CdC2H3PO3·H2O (Pmn21): theory against experiment

Volume
- lab: 11.08 Å³/atom (100 K, diffraction)
- calculated, r2SCAN+rVV10: 9.96 Å³/atom